DFT results

Experiment gives Ni3Fe (Pm-3m) a volume of 11.14 Å³/atom (diffraction). monoclinic Ni3Fe [C2/m] was studied in EAM (force field), where its V/N equals 11.1 Å³ per atom.

As measured, Ta2O5 (Pmmm) has a volume of 12.73 Å³/atom (diffraction). orthorhombic tantalum pentoxide [Pbam] was studied in MACE-MPA-0 (machine-learned potential), where its V/N equals 17.4 Å³ per atom.

Experiment gives CuAlO2 (P63/mmc) a volume of 9.99 Å³/atom (diffraction). 2H delafossite copper aluminum oxide was studied in DFT (PBEsol), where its V/N equals 9.9 Å³ per atom.

Experiment gives LiNbS2 (P63/mmc) a volume of 15.49 Å³/atom (diffraction). Within DFT (PBE), 2H-LiNbS2 [P63/mmc] is found to have a V/N of 15.9 Å³ per atom.

tetragonal MnFe [P4/mmm] (+1.6% [001] uniaxial strain) was studied in MACE-MPA-0 (machine-learned potential), where its V/N equals 10.8 Å³ per atom.

kappa-carbide Fe3AlC was studied in DFT (PBE), where its V/N equals 10.7 Å³ per atom.

hexagonal AlB5N6 [P-6m2] (at 2 GPa) was studied in CHGNet 0.3.0+D3(BJ) (machine-learned potential), where its V/N equals 9.0 Å³ per atom.

Within MACE-MPA-0+D3(BJ) (machine-learned potential), CdZnS2 [P63mc] is found to have a V/N of 22.3 Å³ per atom.

Within rigid-ion Morse (force field), orthorhombic BaCaTi2O6 [Pmm2] (remark: doubtful) is found to have a V/N of 12.1 Å³ per atom.

Measurements on Co (Fm-3m) find a volume of 11.17 Å³/atom (diffraction). Within DFT-LDA, fcc cobalt is found to have a V/N of 10.0 Å³ per atom.

tetragonal Na4BaN2 [I4_1/amd] was studied in DFT (PBEsol), where its V/N equals 21.6 Å³ per atom.

tetragonal CsPbBr2Cl [P4/mmm] (+1.6% biaxial strain parallel to (100)) was studied in DFT (PBEsol), where its V/N equals 40.0 Å³ per atom.